Simulation summary

| Formula | Symmetry | Method | Remark | Formation energy [eV per atom] | measured |
|---|---|---|---|---|---|
| ZnTe | F-43m | MACE-MPA-0 (machine-learned potential) | - | -0.50 | formation enthalpy -30 kcal/mol (298 K) |
| YScO3 | Imma, No. 74 | MACE-MPA-0 (machine-learned potential) | - | -3.62 | - |
| Ba2ZrSnO6 | P4/mmm | DFT (PBE) | doubtful: it includes the strain energy of another functional's geometry | -2.68 | - |
| Pb3C2Ge | Cmc2_1, No. 36 | DFT (PBEsol) | - | 1.18 | - |
| In4Se3S | P3m1, No. 156 | r²SCAN+D4 | - | -0.68 | - |
| Ge7Si | P3m1, No. 156 | DFT (LDA) | - | 0.01 | - |
| Mo2AsP | P-6m2, No. 187 | DFT (r2SCAN) | - | -0.49 | - |
| Cs2Pb2Br3I3 | Pmm2, No. 25 | PET-MAD-S 1.6 (machine-learned potential) | - | -1.45 | - |
| GaSe | P-6m2 | PBE+D3(BJ) | - | -0.56 | formation enthalpy -159 kJ/mol (298 K) |
| HfGeSi4N8 | F-43m, No. 216 | PET-MAD-S 1.6+D3(BJ) (machine-learned potential) | - | -1.05 | - |
| La2ScInO6 | Fm-3m, No. 225 | DFT (PBE) | doubtful: it includes the strain energy of another functional's geometry | -2.71 | - |
| HfZr3N4 | Pm-3m | r²SCAN+SOC | doubtful: it includes the strain energy of another functional's geometry | -1.92 | - |